DFT results

## Bi8Zn16V7SbO48 (space group P1)
r2SCAN meta-GGA results
atomic volume: 13.1 Å³ per atom

## AlTi2O5 (space group Cmcm)
r2SCAN meta-GGA results
atomic volume: 10.8 Å³ per atom

## Bi7V24SbO72 (space group C2)
r2SCAN meta-GGA results
atomic volume: 15.3 Å³ per atom

## Cu2GeTeS2 (space group Imm2)
r2SCAN+rVV10 results
atomic volume: 20.6 Å³ per atom

## Sr3MgGeN4 (space group Pnna)
r2SCAN meta-GGA results
atomic volume: 16.4 Å³ per atom
measured: volume 16.37 Å³/atom (diffraction)

## TaP (space group I41md)
r2SCAN meta-GGA results
atomic volume: 15.7 Å³ per atom

## B2 TiZn
r2SCAN meta-GGA results
atomic volume: 15.2 Å³ per atom

## BaMg2Bi2 (space group P-3m1)
r2SCAN+rVV10 results
atomic volume: 33.8 Å³ per atom
measured: volume 33.63 Å³/atom (diffraction)

## Ag16In15AsSe16S16 (space group C2)
HSEsol results
atomic volume: 25.4 Å³ per atom

## B2 MnZn (space group Pm-3m)
r2SCAN meta-GGA results
atomic volume: 14.1 Å³ per atom
measured: volume 14.47 Å³/atom (diffraction)

## Pb23CoSn8Te32 (space group Cm)
r2SCAN+rVV10 results
atomic volume: 33.5 Å³ per atom

## LaZn3Si (space group I4mm)
r2SCAN meta-GGA results
atomic volume: 18.7 Å³ per atom

## TiW15Rh48 (space group Fmm2)
r2SCAN meta-GGA results
atomic volume: 14.0 Å³ per atom

## SrMg8Hg3S12 (space group P1)
r2SCANh results
atomic volume: 24.2 Å³ per atom

## AlSiTe (space group R-3m)
r2SCAN+rVV10 results
atomic volume: 27.2 Å³ per atom

## Sc2TeSe2 (space group Immm)
HSE06+D3 results
atomic volume: 25.2 Å³ per atom

## CaAg4Al (space group Cmmm)
r2SCAN meta-GGA results
atomic volume: 20.1 Å³ per atom

## Ba3BiMg8(PO4)8 (space group P-1)
r2SCAN0 results
atomic volume: 14.2 Å³ per atom

## α-SrCN2
HSE06 hybrid DFT results
atomic volume: 16.8 Å³ per atom
measured: SrCN2 (R-3m): volume 17.12 Å³/atom (293 K, diffraction)

## SrMgP2O7 (space group P21/c)
HSE06 hybrid DFT results
atomic volume: 12.9 Å³ per atom
measured: volume 12.72 Å³/atom (293 K, diffraction)

## K3Au3I8 (space group C2/c)
r2SCAN+rVV10 results
atomic volume: 37.3 Å³ per atom

## LiSnTe2 (space group C2/c)
r2SCAN meta-GGA results
atomic volume: 27.9 Å³ per atom

## Sr2OS (space group P4/nmm)
r2SCAN+rVV10 results
atomic volume: 23.4 Å³ per atom

## Tl2CdGeS4 (space group I-42m)
r2SCAN+rVV10 results
atomic volume: 24.4 Å³ per atom